Simulation summary

Formula; Symmetry; System; Functional; Remark; Result; observed
monoclinic CuF11Hf2Mn; C2/m, #12; -; PBE+U; -; formation energy per atom -3.54 eV/atom; -
VMo7N8; P3m1; -; DFT (r2SCAN); -; density of states within about 0.4 eV of the Fermi energy 0.417 states/eV per atom; -
Ta2Si2CGe3; Cmm2; -; DFT (LDA); -; calculated E_gap 0.00 eV; -
γ-Si3N4; Fd-3m; -; DFT-PBEsol; -; relative energy vs. the I-43d polymorph -7.28 meV per atom; -
orthorhombic O8Ti3V; Cmmm, #65; -; MACE-MPA-0 (machine-learned potential); -; volume per atom 10.6 Å^3/atom; -
1T-hafnium diselenide; P-3m1, #164; -; PBE+D3(BJ); -; softest optical mode frequency at q = 0 (negative if unstable) 94.57 1/cm; -
cubic cesium lead fluoride; -; +0.75% uniaxial strain along [001]; DFT-PBEsol; -; "m_h* (harmonic average over directions) 0.320 m_e; strain-induced change in total energy 0.167 meV per atom; σ (uniaxial, tension positive) 0.625 GPa"; -
hexagonal tungsten mononitride; P63mc, #186; -; DFT (LDA); -; "density of states within about 0.2 eV of the Fermi energy 0.696 states/eV per atom; average Fermi velocity 3.912 10⁵ m/s"; -
orthorhombic O4VW; Cmmm, #65; -; DFT-PBE; -; volume per atom 10.9 Å^3/atom; -
tetragonal HfMoO8Ti2; P422, #89; -; DFT-PBEsol; -; maximum local spin moment 1.528 Bohr magnetons; -
tetragonal HfO4Sn; I41/amd, #141; -; r2SCAN+SOC; -; volume per atom 13.0 Å^3/atom; -
In3Ga2AlN6; Cm; -1% uniaxial strain along [001]; DFT (LDA); -; m_h* (harmonic average over directions) 0.276 m_e; -
tetragonal yttrium tantalate; P-4m2, #115; -; MS2; doubtful: it includes the strain energy of another functional's geometry; formation energy per atom -3.21 eV/atom; YTaO4 (M' monoclinic, P2/c): formation enthalpy = -2067 kJ/mol (powder, 298 K, oxide melt solution calorimetry with literature oxide enthalpies)
ordered VS1.5Se0.5; -; 2D form, on the lattice of Mo2S3Se; HSEsol; -; maximum local spin moment 1.157 Bohr magnetons; -
Mn2OS; P-6m2; at 10 GPa; CHGNet 0.3.0 (machine-learned potential); doubtful: it relaxed to a cell whose proportions differ from the given one's by over 8%; volume per atom 12.1 Å^3/atom; -
orthorhombic ordered Ba0.5Sr0.5ZrO3; Pmm2, #25; -; DFT-PBE; -; volume per atom 14.9 Å^3/atom; -